Simulation summary

RPBE run on MgCd2ZnO4 in Pm finished: cell volume per atom = 14.8 Å³/atom
PET-OMAD-S+D3(BJ) (machine-learned potential) run on Zn2CaP2 in #164, -0.75% biaxial strain in the (11-20) plane finished: strain energy per atom = 1.046 meV atom⁻¹, average of the two in-plane principal stresses (tension taken as positive) = -1.279 GPa
LDA run on α-AlNaO2 finished: electron effective mass = 0.41 mₑ
LDA run on α-ZrSi in #62 finished: cell volume per atom = 16.9 Å³/atom [observed: volume = 17.41 Å³/atom (diffraction)]
optB88-vdW run on t-Te finished: elastic stiffness c44 = 54.67 GPa, Poisson's ratio from the Hill-averaged bulk and shear moduli = 0.267, longitudinal wave velocity of the polycrystalline aggregate = 3.566 km s⁻¹, transverse sound velocity vt of the polycrystalline aggregate = 2.012 km s⁻¹, Debye temperature ΘD from the average sound velocity = 205.1 K [observed: C44 = 31.2 GPa (trigonal, single crystal, constant electric field), Poisson's ratio = 0.33 (hexagonal), longitudinal speed of sound = 2610 m/s, transverse speed of sound = 1.41 km/s (polycrystal, 98% dense, ultrasonic pulse-echo), Debye temperature = 153 K (low-temperature value)]
LDA run on ScAuO2 in #166 finished: cell volume per atom = 13.1 Å³/atom
PBEsol run on cubic SrTiO3 in Pm-3m finished: electron effective mass = 0.54 mₑ [observed: electron mass = 1.8 mₑ (roughly, a density-of-states mass, at light doping, below 9 K, from the electronic specific heat, on Nb-doped single crystals)]
PBE+D3(BJ) run on VSnS2Se2 in P3m1, +1.6% biaxial strain in the (0001) plane finished: density of states within about 0.2 eV of the Fermi energy = 0.465 states/eV per atom, spin polarisation of the electronic states near the Fermi level = 78.22 %, largest local magnetic moment (spin contribution) = 1.232 μB, strain energy per atom = 4.114 meV atom⁻¹, average of the two in-plane principal stresses (tension taken as positive) = 1.834 GPa
PET-MAD-S 1.6 (machine-learned potential) run on CdY2P2Br2 in #160, -0.75% biaxial strain in the (0001) plane finished: cell volume per atom = 29.1 Å³/atom
MACE-MPA-0 (machine-learned potential) run on ordered Zr0.25Ti0.75O2 in #3, -1.6% uniaxial strain along [001] finished: strain energy per atom = 2.011 meV atom⁻¹, uniaxial stress (tension positive) = -3.596 GPa
r²SCAN run on WSnO5 in #26, +2% uniaxial strain along [001] finished: static dielectric constant ε0 = 8.0
PET-MAD-S 1.6 (machine-learned potential) run on Ta2AgLaO7 in #119 finished: cell volume per atom = 14.7 Å³/atom
MACE-MPA-0 (machine-learned potential) run on ZrTiCu2 in P4mm, -0.5% biaxial strain in the (001) plane finished: strain energy per atom = 0.150 meV atom⁻¹, average of the two in-plane principal stresses (tension taken as positive) = -0.296 GPa
PBEsol run on ordered Ga1.5Al1.5NAs2 in #156 finished: cell volume per atom = 18.5 Å³/atom
PBE run on TaSi5C3Ge3 in P3m1 finished: ΔEf = 0.34 eV/atom
PBE run on Hf3Si3N8 in #146 finished: hole eff. mass (directional harmonic avg.) = 1.474 mₑ
PBE+D3(BJ) run on NbBiTe4 in #187 finished: cell volume per atom = 27.8 Å³/atom
PET-MAD-S 1.6 (machine-learned potential) run on Al2CuAg in #187 (remark: without LO-TO splitting) finished: ω_max(Γ) = 287 1/cm
PBE run on ZrTiO4 in I-4m2, +3% biaxial strain in the (001) plane (remark: without LO-TO splitting) finished: ω_max(Γ) = 572 1/cm [observed: unstrained ZrTiO4 (zirconium titanate, Zr/Ti disordered, Pbcn): highest zone-centre phonon = 790 cm⁻¹ (powder, Raman spectroscopy)]
GFN1-xTB (tight binding) run on 4H-GeC, started as P63mc finished: ΔE (vs. R3m phase) = 1.08 meV atom⁻¹
PBEsol run on TiAl2BaO6 in #123, on the lattice of SrAl2TiO6 finished: hole eff. mass (directional harmonic avg.) = 1.612 mₑ
rev-vdW-DF2 run on Sn2VS6 in #164 (remark: doubtful: the average over energy may be far from the value at the Fermi level itself, and can even change the other way) finished: density of states within about 0.2 eV of the Fermi energy = 0.329 states/eV per atom
PBEsol run on SnTiBa2O6 in #38 finished: computed minimum direct band gap = 2.575 eV
r2SCAN+D3(BJ)-ATM run on Sb2O3 in Fdd2 (remark: doubtful: it relaxed to a cell whose proportions differ from the given one's by over 8%) finished: computed band gap = 3.36 eV [observed: Sb2O3 (Fd-3m): optical gap = 4.0 eV (roughly, for indirect transitions, at an unstated temperature, by optical measurements)]
PBE run on HfSnSeS3, sheet, -2% uniaxial strain along a shortest lattice vector finished: vacuum work function = 6.25 eV
MACE-MPA-0 (machine-learned potential) run on Ti2ScKO6 in #225 finished: bulk modulus B = 182 GPa
PBEsol run on FeKF3 in #123, +1.5% shear strain between [001] and [110] finished: average nearest-neighbor distance ⟨dNN⟩ = 2.211 Å, shortest bond length from K to its first coordination sphere = 2.879 Å, maximum first-shell bond length around potassium = 2.918 Å
PBE run on Ni4AgCuSn2 in Pm finished: ΔEf = 0.00 eV/atom
r²SCAN run on ordered K0.5Li0.5NbO3 in #160, -0.8% biaxial strain in the (0001) plane finished: electron effective mass = 1.98 mₑ
PBEsol run on Ta3Ge in #223, on the lattice of Ta3Sn finished: bulk modulus B = 142 GPa
WC run on Pb2ZrTiO6 in Imm2, +3% shear strain between [010] and [001] finished: computed minimum direct band gap = 2.675 eV
PBEsol run on FeMn in #221, -1.5% uniaxial strain along [111] finished: density of states within about 0.2 eV of the Fermi energy = 1.135 states/eV per atom, average vF = 3.093 10⁵ m/s, spin polarisation of the electronic states near the Fermi level = 51.83 %, largest local magnetic moment (spin contribution) = 1.604 μB, strain energy per atom = 3.237 meV atom⁻¹, uniaxial stress (tension positive) = -6.564 GPa